Crystal	Space group	Case	Functional	Remark	Result	lab value
LaCN$_2$Br	P2$_1$/m, No. 11	-	GGA-PBEsol	-	formation energy per atom -1.25 eV per atom	-
KNaNb2O6	Pmma	2 + 2 superlattice	r²SCAN	-	calculated band gap 1.99 eV	-
ThPbS$_3$	P2$_1$/m, No. 11	-	MACE-MPA-0+D3(BJ) (machine-learned potential)	-	cell volume per atom 24.8 Å3/atom	-
Co$_6$AlGa	P4/nmm, No. 129	periodic 2/2 multilayer	MS-PBEl	doubtful: it includes the strain energy of another functional's geometry	formation energy per atom -0.22 eV per atom	-
cubic KCdF3	Pm-3m	-	GGA-PBEsol	-	cell volume per atom 16.9 Å3/atom	KCdF3 (Pnma): volume = 16.13 Å³/atom (diffraction)
rock-salt HfN	Fm$\bar{3}$m, No. 225	-	r²SCAN	-	cell volume per atom 11.6 Å3/atom	volume = 11.53 Å³/atom (diffraction)
HfTiTe$_4$	P2/m, No. 10	-	HSE06+D3(BJ)	-	calculated band gap 0.00 eV	-
CoNi$_2$InSb	P$\bar{6}$m2, No. 187	-	GAM	-	calculated band gap 0.00 eV	-
SrMgPF	P4/nmm, No. 129	-	mBEEF	-	photon energy at which the absorption coefficient reaches 10 μm⁻¹ 3.803 eV; reflectance at 589 nm 17.56 %; real refractive index (589 nm) 2.443; imaginary part of the refractive index at 589 nm 0.000; real refractive index (193 nm) 1.280; imaginary part of the refractive index at 193 nm 2.380	-
InBiSe$_2$	R$\bar{3}$m, No. 166	-	GGA-PBEsol	-	incompressibility 43 GPa	-
HfTaTeSSe$_2$	Pm, No. 6	periodic 1/1 multilayer	rVV10	-	formation energy per atom -0.94 eV per atom	-
Ca$_2$Mg$_4$Se$_3$S$_3$	P2/c, No. 13	periodic 2/2 multilayer	TASK	doubtful	effective mass of electrons 0.48 m₀	-
Ag$_4$PtAu	P$\bar{3}$m1, No. 164	periodic 1/1 multilayer	GGA-PBEsol	-	electronic DOS in a window of about ±0.4 eV centered on the Fermi energy 0.311 states/eV per atom	-
LaScPd$_2$In$_2$	P$\bar{3}$m1, No. 164	-	PBEsol+DMFT	-	largest long-lived d-shell local moment in the paramagnetic state 0.008 μ_B; largest instantaneous d-shell magnetic moment 0.723 μ_B; quasiparticle mass enhancement 1.004	-
Mg2LaSmCu4	P-3m1	2 + 2 superlattice	HSE	-	electronic DOS in a window of about ±0.4 eV centered on the Fermi energy 0.580 states/eV per atom; near-E$_F$ spin polarization 19.00 %; largest single-site spin moment (m$_{max}$) 5.720 μ_B	-
VW3	Immm	-	OFR2	-	electronic DOS in a window of about ±0.4 eV centered on the Fermi energy 0.463 states/eV per atom	-
Po$_2$Bi$_2$S	-	freestanding sheet, parallel-stacked bilayer, Po on top of Bi	r2SCAN+D3(BJ)	-	bilayer binding energy 0.334 J m-2	-
HfTiN	P2/m, No. 10	-	SG4	-	electronic DOS in a window of about ±0.4 eV centered on the Fermi energy 0.690 states/eV per atom	-
ScCuSi	P6$_3$/mmc, No. 194	-	rMS-RPBEl	doubtful: it includes the strain energy of another functional's geometry	formation energy per atom -0.60 eV per atom	-
Sb	I41/amd	-	r²SCAN	-	theoretical density 6.938 g cm⁻³; mean nearest-neighbour (NN) spacing 3.115 angstrom; average distance between Sb and its 6 nearest neighbours 3.149 angstrom	Sb (grey, R-3m): density = 6.69 g/cm³
GaInO$_2$	R$\bar{3}$m, No. 166	-	GGA-PBEsol	-	cell volume per atom 14.2 Å3/atom	-
Sr2InSi	Amm2	-	LDA	doubtful: it includes the strain energy of another functional's geometry	formation energy per atom -0.46 eV per atom	-
HfZr$_3$Ti$_3$In	P3m1, No. 156	periodic 2/2 multilayer	mBEEF	-	calculated band gap 0.00 eV	-
NaLiTa2O6	R3	1 + 1 superlattice	GGA-PBEsol	-	average ε$_∞$ 5.021; directionally averaged long-wavelength refractive index 2.241; birefringence (n$_e$ − n$_o$) 0.003	-